With r2SCAN+D4, we obtain for GaAlS3 (P-3m1) an E_form of -0.9 eV per atom.

With r²SCAN, we obtain for Cl4 Li2 Mg1 (Cmmm) an EST (hole) of 0.95 eV and an ε_STH − ε_VBM of 2.61 eV.

With r²SCAN, we obtain for Al10 He1 Ni2 Ti2 (I4/mmm) a mass density of 3.71 g cm⁻³, a cohesive energy per atom of 3.94 eV per atom and a DOS at EF of 0.436 per eV per atom.

With r²SCAN, we obtain for Heusler Cu2MnIn a net magnetic moment μ of 1.0 Bohr magnetons per atom. Experimentally, it has a saturation moment per atom of 1 μB (moment per Mn).

With VASP (PBEsol with hybrid band edges), we obtain for a 4H-SiC sample with 10^19.7 aluminum impurity atoms per cubic centimeter, grown at an anion share of 0.8 and a temperature of 2000 °C a log10 of the hole concentration in cm⁻³ of 17.24, an acceptor ionization energy EA of 0.354 eV and a dopant chemical potential relative to saturation of -0.279 eV.

Calculations on Cu3Au-type Pt3Zn with PBE yield an atomic volume of 15 Å³/atom. When it is measured, the volume is 14.75 Å³/atom (diffraction).

Calculations on Ba1 Ca3 O9 Ti2 (Pmc21) with r²SCAN yield a net magnetic moment μ of 0.0 Bohr magnetons per atom.

Calculations on a 4H-SiC sample with 10^16.5 gallium impurity atoms per cubic centimeter, grown at an anion share of 1 and a temperature of 2200 °C with our DFT code (r2SCAN) (remark: in holes, at the solubility limit) yield a log10 of the maximum achievable doping in cm⁻³ of 19.38.

Calculations on La1 Mo2 O8 Rb1 (I-4) with r²SCAN yield an atomic volume of 15 Å³/atom.

With band alignment in G0W0 (on r2SCAN's bands), we obtain for 2H-SnS2 (0001) a quasiparticle ionisation energy (IE) from G_0W_0 of 7.76 eV and a G0W0 electron affinity of the most stable surface of 5.17 eV. In the lab, SnS2 (P-3m1) shows an ionisation energy of 6.44 eV (single crystal, 300 K, slight surface contamination, possible band bending, XPS) and an electron affinity of 4.16 eV (single crystal, 300 K, slight surface contamination, possible band bending, XPS and IPES).

With r2SCAN+rVV10, we obtain for Hg1 S4 Y2 (Fd-3m) an E_form of -1.8 eV per atom.

Calculations on CH2O2 (Pna21) with r²SCAN yield a net magnetic moment μ of 0.0 Bohr magnetons per atom.

With r²SCAN, we obtain for O5 Pb2 Se1 (C2/m) a mass density of 7.15 g cm⁻³, an energy relative to competing phases of -15 meV/atom and a cohesive energy per atom of 3.89 eV per atom.

Calculations on ZnTe:P,S ([P] = 10^17 cm⁻³, [S] = 10^17.5 cm⁻³) grown at 900 °C with anion share 0.2 with HSE (33% exact exchange) defect energies in mass action (remark: in holes, at the solubility limit) yield a log10 of the maximum achievable doping in cm⁻³ of 19.49.

With r²SCAN, we obtain for Na2 O2 Sr1 (P-3m1) a mass density of 3.66 g cm⁻³, an energy relative to competing phases of 16 meV/atom and a cohesive energy per atom of 3.91 eV per atom.

With r2SCAN+D4, we obtain for Mo1 O6 Te1 (R-3) an atomic volume of 12 Å³/atom.